GaInSSe, ultrathin sheet, bilayer, parallel stacking, Se over S by HSE06@PBE (remark: doubtful) -> ionization energy 6.36 eV
MoS2, sheet, two layers, turned 180°, S over Mo by hybrid DFT (HSE06) -> computed band gap 1.78 eV
SnCu₃ (P6₃/mmc, #194) by DFT (r2SCAN) -> density of states within about 0.4 eV of the Fermi level 0.257 states/eV per atom
BiScSe₂Te, ultrathin sheet, bilayer, twist angle 180°, Te above subsurface Se by DFT (LDA) (remark: doubtful: the gap is so narrow that the bands may be crossed or inverted) -> computed smallest direct gap 0.087 eV
ordered Mg₀.₅Zn₀.₅O (P-6m2, #187) by DFT (PBEsol) -> formation energy -2.10 eV per atom
wurtzite CdS by Stillinger-Weber (force field) -> volume 24.8 Å³ per atom; vs experiment: volume 25.12 Å³/atom (diffraction)
ZrHfLaCsO₆ (Amm2, #38), m/n superlattice, m = 2, n = 2 by DFT (PBE) -> electron effective mass 0.82 electron masses
GaInSeTe, ultrathin sheet, bilayer, parallel stacking, Se over Te by PET-OMAD-S+D3(BJ) (machine-learned potential) -> binding energy of the two layers 0.332 J/m²
PtPdTi₂GeSi (Pmm2, #25), m/n superlattice, m = 1, n = 1 by DFT (PBE) -> hole mass (harmonic mean over directions) 0.794 m_e
Bi₂SeTe₂, ultrathin sheet, bilayer, parallel stacking, Te over Se by rev-vdW-DF2 -> lattice constant a 4.306 Å, mean distance to the nearest neighbour 3.034 Å, height between the outermost atoms 18.62 Å, spacing of the two layers' centres 11.15 Å
Be2IBr3 (Cm) by rev-vdW-DF2 -> hole mass (harmonic mean over directions) 2.246 m_e
α-MnSO₄ by LAK -> largest spin moment on one atom 4.604 μB; vs experiment: ordered moment 4.8 μB (orthorhombic, for Mn, 4.2 K)